[PET-OMat-S (machine-learned potential)] zincblende manganese mononitride in F-43m, -2% (110) biaxial strain: energy relative to the unstrained cell = 5.476 meV/atom, mean in-plane stress, positive in tension = -4.660 GPa
[r2SCAN] Sb (elemental antimony) in P4/mmm: density = 6.863 g/cm³, mean distance to the nearest neighbour = 3.085 Å, lattice constant a = 3.090 Å, lattice constant c = 3.085 Å, shortest distance from Sb to another atom = 3.085 Å; vs experimental value: Sb (R-3m): density = 6.69 g/cm³ (300 K)
[MACE-MPA-0+D3(BJ) (machine-learned potential)] ordered Sn0.5Ge1.5SiN4 in Pm, +0.5% (010) biaxial strain: volume = 12.4 Å³/atom
[LAK] BaHgGeSe4 in Ama2, +3.6% shear strain between [001] and [010]: theoretical band gap = 1.81 eV; vs experimental value: unstrained BaHgGeSe4 (Ama2): band gap = 2.49 eV (powder)
[PBEsol+D3(BJ)] Ba2Cl2CsP in P-6m2 (remark: doubtful): hole mass (harmonic mean over directions) = 3.551 m_e
[HSE06] ordered Sn0.0625Ge0.0625Si0.875 in P-42m: theoretical band gap = 0.84 eV
[PBE] CaO2SSn in P4/mmm (remark: doubtful): density of states within about 0.2 eV of the Fermi level = 0.057 states/eV per atom
[PBEsol] rhombohedral perovskite lanthanum gallium oxide, +0.75% (0001) biaxial strain (remark: without LO-TO splitting): top optical phonon = 681 cm-1
[PBEsol] AlSbV2Y2 in Amm2 (remark: not the ground state): energy of formation = -0.23 eV/atom
[r2SCAN] Cs4Ge3S3 in Fmm2, at 0.5 GPa: lattice constant a = 8.898 Å, lattice constant b = 10.30 Å, lattice constant c = 15.64 Å, density = 3.917 g/cm³, mean distance to the nearest neighbour = 2.818 Å, shortest distance from S to its first shell of neighbours = 2.210 Å
[PBE] PtBi4 in P4/nbm: lattice constant a = 6.722 Å, lattice constant c = 6.424 Å, density = 11.80 g/cm³, mean distance to the nearest neighbour = 2.958 Å, shortest distance from Pt to its first shell of neighbours = 2.958 Å, longest distance from Pt to its first shell of neighbours = 2.958 Å
[r2SCAN] C2CrTa in R-3m, treated as non-magnetic: theoretical band gap = 0.00 eV